Calculated properties

crystal, symmetry, case, theory, remark, calculated E_gap [eV], lab value
Ge7C, P-43m, +1.5% biaxial strain in the (001) plane, GFN1-xTB (tight binding), -, 0.0, -
indium bismuthide (InBi), P4/nmm, -, revPBE, -, 0.0, -
ordered Ge0.3Si0.7, Imm2, -, HSE06@PBE, -, 1.0, "Ge0.3Si0.7 (alloy, amorphous): optical gap 1.5 eV (film, hydrogenated amorphous alloy)"
h-boron nitride, P63/mmc, +1.5% axial strain in the [1-100] direction, mBJ, -, 5.3, "unstrained BN (hexagonal (α-BN), P63/mmc): band gap 6.0 eV (approximate)"
titanium orthosilicate (TiSiO4), P21, in the unit cell of GeSiO4, LDA+U, -, 4.0, -
tantalum(V) nitride (Ta3N5), Cmcm, -, HSE06@PBE, -, 2.4, -
SnZnO2, Cm, -, HSE06@PBE, -, 2.2, -
ordered AlP0.5Sb0.5, R3m, +0.8% biaxial strain parallel to (0001), revPBE, -, 0.5, -
MgCuP, Pnma, -, PBE, -, 0.0, -
tin carbide (SnC), P63/mmc, -, r2SCAN+D3(BJ), -, 0.3, -
Pb2ZrSnO6, R3m, -1.6% biaxial strain parallel to (0001), PBE0@PBE, "doubtful: the step to a band edge, which was taken from another method's bands, may not hold here", 5.1, -
Ga3AlSb4, Cc, -, PBEsol, -, 0.2, -
Cu2NiSn, Cmcm, -, PBE, -, 0.0, -
InNbO4, C2/m, -, PBE, -, 3.6, -
Pb5SeTe4, I4/mmm, -, WC, -, 0.5, -
wurtzite indium(III) phosphide, P63mc, -, LDA, -, 0.6, "InP (P63mc): band gap 1.42 eV (nanostructure, 300 K, photoluminescence)"